Simulation summary

yttrium orthoscandate (YScO₃) [No. 62] | r2SCAN meta-GGA | unit cell dimension a 5.713 Å | lattice parameter b 7.911 Å | c 5.421 Å | mass per unit volume 4.931 g/cm3 | nearest-neighbor distance averaged over all atoms 2.116 Å | minimum distance from Sc to any other atom 2.078 Å [experimental value: density 4.931 g/cm³ (perovskite, from unit-cell volume)]
Zr₂GaP [No. 166] | r2SCAN meta-GGA | unit cell dimension a 3.734 Å | c 19.27 Å | mass per unit volume 6.061 g/cm3 | nearest-neighbor distance averaged over all atoms 2.661 Å
zircon-type scandium orthovanadate, at 2 GPa | HSE06 hybrid DFT | unit cell dimension a 6.745 Å | c 6.080 Å | mass per unit volume 3.840 g/cm3 | nearest-neighbor distance averaged over all atoms 1.760 Å | shortest bond length from Sc to its first coordination sphere 2.121 Å | maximum first-shell bond length around scandium 2.352 Å [experimental value: ScVO4 (I41/amd) at ambient pressure: a = 6.78, c = 6.12 Å (diffraction), density 3600 kg/m³]
2H-carborundum [No. 186], +0.8% biaxial strain in the (11-20) plane | r2SCAN meta-GGA | unit cell dimension a 3.092 Å | c 5.089 Å | mass per unit volume 3.177 g/cm3 | nearest-neighbor distance averaged over all atoms 1.888 Å | shortest bond length from Si to its first coordination sphere 1.888 Å | maximum first-shell bond length around silicon 1.910 Å [experimental value: unstrained SiC (2H wurtzite, P63mc): a = 3.079, c = 5.053 Å (single crystal, X-ray diffraction), density 3.2 g/cm³ (single crystal, X-ray density, X-ray diffraction)]
Ta₆O [No. 12], at 20 GPa | r2SCAN meta-GGA | unit cell dimension a 4.762 Å | lattice parameter b 9.383 Å | c 4.757 Å | mass per unit volume 17.31 g/cm3 | nearest-neighbor distance averaged over all atoms 2.124 Å | shortest bond length from O to its first coordination sphere 2.021 Å
TiS [P63/mmc] | r2SCAN meta-GGA | unit cell dimension a 3.268 Å | c 6.415 Å | mass per unit volume 4.475 g/cm3 | nearest-neighbor distance averaged over all atoms 2.476 Å [experimental value: a = 3.299, c = 6.38 Å (diffraction), density 4.57 g/cm³ (x-ray)]
MnPtCu₂ [No. 139] | r2SCAN meta-GGA | unit cell dimension a 3.740 Å | c 7.574 Å | mass per unit volume 11.82 g/cm3 | nearest-neighbor distance averaged over all atoms 2.644 Å
MgHfSiO5 [Cc] | r2SCAN meta-GGA | unit cell dimension a 7.019 Å | lattice parameter b 8.280 Å | c 7.362 Å | mass per unit volume 5.297 g/cm3 | nearest-neighbor distance averaged over all atoms 1.762 Å | β (conventional cell) 114.3 °
lithium hexachlorohafnate (Li₂HfCl₆) [No. 148], -1% uniaxial strain along [11-20] | HSE06+D3 | unit cell dimension a 6.310 Å | c 17.98 Å | mass per unit volume 3.276 g/cm3 | nearest-neighbor distance averaged over all atoms 2.462 Å | shortest bond length from Cl to its first coordination sphere 2.439 Å | maximum first-shell bond length around chlorine 2.560 Å
PbTiO3 [P21/m], -3% biaxial strain in the (100) plane | r2SCAN meta-GGA | unit cell dimension a 6.267 Å | lattice parameter b 3.725 Å | c 6.478 Å | mass per unit volume 6.832 g/cm3 | nearest-neighbor distance averaged over all atoms 1.909 Å | shortest bond length from O to its first coordination sphere 1.742 Å [experimental value: unstrained PbTiO3 (P4mm): density 7.78 g/cm³ (ceramic)]
2H-gold | r2SCAN meta-GGA | unit cell dimension a 2.888 Å | c 4.871 Å | mass per unit volume 18.59 g/cm3 | nearest-neighbor distance averaged over all atoms 2.888 Å | average distance from Au to its 12 nearest neighbors 2.920 Å [experimental value: a = 2.9, c = 4.88 Å (diffraction); Au (Fm-3m): density 19.302 g/cm³ (calculated from unit cell, X-ray)]
half-Heusler TiRhSb | r2SCAN meta-GGA | unit cell dimension a 6.107 Å | mass per unit volume 7.946 g/cm3 | nearest-neighbor distance averaged over all atoms 2.645 Å | average distance from Rh to its 8 nearest neighbors 2.645 Å [experimental value: a = 6.088 Å (MgAgAs type)]